1. CaZnF₄(001) slab (space group I4₁/a), 11.0 Å thick: HSE06@PBE ionisation energy 10.30 eV
2. periclase (MgO): SevenNet-l3i5+D3(BJ) (machine-learned potential) enthalpy of formation -2.84 eV/atom; vs measured: formation enthalpy -3.118 eV/atom (298 K, Kubaschewski thermochemical tables)
3. rock-salt NaBr (space group Fm-3m), (001) surface, 8.9 Å film: r2SCAN meta-GGA calculated smallest valence-to-conduction band gap at the same k-point 5.133 eV; vs measured: bulk NaBr (Fm-3m): optical gap 6.7 eV (lowest absorption peak)
4. TiNbO₄ (space group Cmmm): DFT (PBE) near-Fermi-level density of states (DOS, window half-width ≈ 0.2 eV) 0.559 states/eV per atom
5. SnGe (space group Pmma), (001) surface, 6.2 Å film, hydrogen-capped: DFT-LDA CBM depth below vacuum 4.08 eV
6. ordered chalcopyrite ZnSnP₂: DFT (PBEsol) calculated band gap 0.81 eV; vs measured: band gap 1.66 eV (298 K, direct)
7. ordered Sn₀.₂₅Si₀.₇₅(112̄0) slab (space group P3m1), 4.0 Å film with H-terminated surfaces: HSEsol ionisation energy 5.96 eV
8. β-HgS (space group F-43m), (110) surface, 14.6 Å film: HSE06 hybrid DFT calculated smallest valence-to-conduction band gap at the same k-point 1.136 eV; vs measured: HgS (F-43m): optical gap 0.54 eV (film, absorption edge from transmission and reflection)
9. BaZn₂As₂, film with its surfaces parallel to the (101) planes, with a thickness of about 12 Å, orientation given in the ordered crystal's own axes: r2SCAN meta-GGA CBM depth below vacuum 3.92 eV
10. rock-salt LaS (space group Fm-3m), (001) surface, 11.6 Å film: DFT (PBEsol) calculated band gap 0.00 eV; vs measured: bulk LaS (Fm-3m): band gap 0 eV (a metal, no gap)
11. PbO (space group P4/nmm), sheet, 1 layer: HSE06@PBE calculated band gap 3.55 eV; vs measured: bulk PbO (tetragonal alpha-PbO (litharge), P4/nmm): band gap 1.8 eV (single crystal, reflectivity)
12. WMoS₂Se₂ (space group Cm), neutral missing W atom (VW), pure-element reservoirs, 36-atom supercell: PBE+D3(BJ) ΔE_f 6.01 eV